## orthorhombic Ba2AgO3 (Immm)
PBEsol results
density of states within about 0.4 eV of the Fermi energy: 0.114 states/eV per atom

## tetragonal NaAg2Cl3 (I4/mmm), (100) facet, 7.8 Å film
PBEsol results
specific surface energy: 0.3 J m-2

## rhombohedral Mg2Fe3P (R-3m)
PBEsol+SOC results
remark: not the ground state
density of states within about 0.4 eV of the Fermi energy: 0.805 states/eV per atom
largest on-site spin moment: 1.747 μB
maximum absolute local orbital moment: 0.050 μB

## orthorhombic LiFeO3 (Pnna), (100) facet, 7.1 Å film
r2SCAN+rVV10 results
remark: not the ground state
total magnetic moment per atom: 0.6 μ_B/atom

## Zr2Ti3NbN6 (P3m1), neutral Ti-on-Nb antisite, 48-atom cell
r2SCAN results
mean outward NN displacement Δr around the defect: -0.058 Å

## orthorhombic ordered Ba1.5Sr0.5ZrS2Te2 (Amm2)
BLYP results
remark: doubtful: it includes the strain energy of another functional's geometry
E_form: -1.9 eV atom⁻¹

## cubic ordered Mg0.75Cd1.25Si (P-43m)
SCAN results
E_form: 0.1 eV atom⁻¹

## triclinic Rb2ZnP2Se6 (P-1), selenium-site antimony (Sb_Se) (site 5 of 6), 1 in 24
SCAN+rVV10 results
remark: doubtful: it includes the strain energy of another functional's geometry
energy of substitution: 1.9 eV

## monoclinic Mn2GeBr6 (C2/m), manganese-site iron (Fe_Mn), 1 in 8
r2SCAN+rVV10 results
total magnetization of the cell: 39 μB
largest on-site spin moment: 4.606 μB

## hexagonal ordered TiCl1.5I1.5 (P-62m)
rVV10 results
density of states within about 0.4 eV of the Fermi energy: 0.835 states/eV per atom

## orthorhombic LiCaSb (Pnma)
v2-sregTM results
lowest photon energy hν with α ≥ 10 μm⁻¹: 2.017 eV
reflectance (589 nm): 38.61 %
n at 589 nm: 4.199
absorption index k at 589 nm: 0.573
n at 193 nm: 1.071
absorption index k at 193 nm: 1.931

## monoclinic USeO5 (P2_1/m)
rVV10 results
atomic volume: 15 Å³ per atom
observed: volume = 15.22 Å³/atom (diffraction)